Computed values

1. ordered GeS0.5Se0.5 in No. 8: LDA calculated max. energy gap near EF 0.270 eV, calculated highest occupied to lowest unoccupied eigenvalue gap 0.270 eV; vs measured: GeS0.5Se0.5 (alloy, Pnma): band gap = 1.28 eV (optical absorption)
2. PbCd7S8 in Amm2, As substituting for S (site 3 of 4), 12.5% As: r2SCAN calculated max. energy gap near EF 0.511 eV, calculated highest occupied to lowest unoccupied eigenvalue gap 0.000 eV
3. ordered InGa0.5Al0.5S3 in No. 15: HISS+SOC calculated max. energy gap near EF 2.892 eV, calculated highest occupied to lowest unoccupied eigenvalue gap 2.892 eV
4. HfZr2SSe5 in P3m1, As substituting for Se (site 3 of 5), 1 in 20: SCAN0 (remark: doubtful) calculated max. energy gap near EF 0.845 eV, total spin magnetic moment of the cell 0.000 Bohr magnetons, maximum site-projected spin moment 0.000 Bohr magnetons
5. ordered Sn0.25Ge0.75O2 in No. 5, substitutional Bi on the Ge site (site 2 of 2), 1 in 6: HSE06 calculated max. energy gap near EF 1.756 eV, calculated highest occupied to lowest unoccupied eigenvalue gap 1.685 eV, total spin magnetic moment of the cell 1 Bohr magnetons, maximum site-projected spin moment 0.289 Bohr magnetons
6. ordered Mg0.25Cd0.5Zn0.25O in No. 12, substitutional Hg on the Cd site, 1 in 8: r2SCAN+D3(BJ)-ATM calculated max. energy gap near EF 0.874 eV, calculated highest occupied to lowest unoccupied eigenvalue gap 0.874 eV
7. zinc telluride (ZnTe) in No. 181, substitutional Br on the Te site, 1 in 12: HSE06 calculated max. energy gap near EF 1.355 eV, calculated highest occupied to lowest unoccupied eigenvalue gap 0.000 eV; vs measured: undoped ZnTe (F-43m): band gap = 2.2 eV (approximate)
8. ordered In0.75Ga0.25Se0.75S0.25 in No. 160, neutral Se vacancy defect (site 3 of 3), 32-atom cell: rMS-RPBEl calculated max. energy gap near EF 0.567 eV, calculated highest occupied to lowest unoccupied eigenvalue gap 0.567 eV
9. cesium tetrachloroplatinate (Cs2PtCl4) in No. 123: DD-RSH-CAM calculated max. energy gap near EF 6.469 eV, calculated highest occupied to lowest unoccupied eigenvalue gap 6.469 eV
10. LiBaP in No. 194, neutral F interstitial, 24-atom cell: DD-RSH-CAM calculated max. energy gap near EF 1.409 eV, calculated highest occupied to lowest unoccupied eigenvalue gap 0.000 eV
11. Ga2PbBr6 in No. 146: HSE06+D3(BJ) calculated max. energy gap near EF 3.382 eV, calculated highest occupied to lowest unoccupied eigenvalue gap 3.382 eV
12. alpha-Cu3V2O8 in P-1: LDA+U calculated max. energy gap near EF 1.091 eV, calculated highest occupied to lowest unoccupied eigenvalue gap 1.091 eV; vs measured: band gap = 2.18 eV (powder, diffuse reflectance)